formula; symmetry; theory; cell volume per atom [Å3/atom]; experimental value
HfTaN2; P-3m1; PET-MAD-S 1.6 (machine-learned potential); 11.3; -
MgBeSe2; Cm; DFT-HSE06; 21.3; -
Co2NiAl3; Cmmm; EAM (force field); 13.1; -
indium sesquioxide (In₂O₃); P6₃/mmc; SevenNet-0 (machine-learned potential); 14.0; In2O3 (R-3c): volume = 12.61 Å³/atom (diffraction)
CrB-type manganese monoboride; -; PET-OMat-S (machine-learned potential); 8.3; MnB (Pnma): volume = 8.58 Å³/atom (diffraction)
europium diiodide (EuI₂); P2₁/c; CHGNet 0.3.0 (machine-learned potential); 42.4; volume = 41.04 Å³/atom (diffraction)
YSc₂AlInN₅; C2/m; SevenNet-0 (machine-learned potential); 11.9; -
indium mercury selenide (In₄HgSe₃); Pmn2₁; DFT-PBEsol; 32.3; -
ScGaN2; R-3m; DFT-HSE06; 10.4; -
EuAgSeF; P4/nmm; SevenNet-l3i5 (machine-learned potential); 20.3; volume = 19.89 Å³/atom (293 K, diffraction)
HfTaSeS₃; Pm; r2SCAN+rVV10; 21.5; -
In₆TeS₂Se₃; Cm; r2SCAN+D3(BJ); 29.7; -
Cu-Sn compound Cu₃Sn; P6₃/mmc; DFT-PBEsol; 13.9; Cu3Sn (Cmcm): volume = 14.27 Å³/atom (293 K, diffraction)
calcia (CaO); -; rigid-ion Morse (force field); 13.6; volume = 13.92 Å³/atom (298 K, diffraction)
Y-Ni-Ga compound Y₂Ni₂Ga; Immm; r2SCAN+rVV10; 18.1; -
Ta-W-Ru compound Ta₅W₄Ru; P4/mmm; r2SCAN+rVV10; 16.5; -